First-principles data

Crystal; Symmetry; System; Method; Remark; Maximum zone-center phonon frequency (no LO-TO splitting) [cm^-1]; observed
gallium nitride; P6_3/mmc; -; DFT (LDA); without LO-TO splitting; 757; GaN (F-43m): highest zone-centre phonon = 552 cm⁻¹
zinc telluride; -; -; DFT-PBEsol; without LO-TO splitting; 186; highest zone-centre phonon = 176.8 cm⁻¹ (inelastic neutron scattering at room temperature)
TeSe; P4/mmm; -0.75% uniaxial strain along [110]; DFT-PBEsol; without LO-TO splitting; 152; -
cubic lead hafnate; Pm-3m; -; PET-MAD-S 1.6 (machine-learned potential); without LO-TO splitting; 573; -
Al2 As1 Ga1 P2; Cm; -; GFN1-xTB (tight binding); without LO-TO splitting; 404; -
Mo1 N1 Ti1; I-4m2; -; PET-OMAD-S (machine-learned potential); without LO-TO splitting; 660; -
S1 Se1 Te1 Zn3; P3m1; -; DFT-r2SCAN; without LO-TO splitting; 326; -
CaZnSeTe; P3m1; -; DFT-PBEsol; without LO-TO splitting; 236; -
Br1 Cl1 I2 In4; Cm; at a pressure of 0.5 GPa; DFT-PBEsol; without LO-TO splitting; 117; -
NaAlSi; P4/nmm; +2.25% biaxial strain in the (001) plane; DFT-PBEsol; without LO-TO splitting; 381; -
Pt2 S6 Sn1; P-31m; -; rev-vdW-DF2; without LO-TO splitting; 333; -
Li3PS4; I-42m; at 5 GPa; PET-OMAD-S (machine-learned potential); without LO-TO splitting; 555; -
t-zirconia; -; (001) plane strained biaxially by +1.2%; DFT-PBEsol; without LO-TO splitting; 634; unstrained ZrO2 (tetragonal, P42/nmc): highest zone-centre phonon = 648 cm⁻¹ (powder, Raman spectroscopy)
half-Heusler TiPtGe; -; (111) plane strained biaxially by -1%; PET-MAD-S 1.6 (machine-learned potential); without LO-TO splitting; 257; -
Al3 Co1; P4/mmm; -; DFT-r2SCAN; without LO-TO splitting; 327; -
MoCrO5S; Pm; -1.5% biaxial strain in the (001) plane; r²SCAN+rVV10; without LO-TO splitting; 1040; -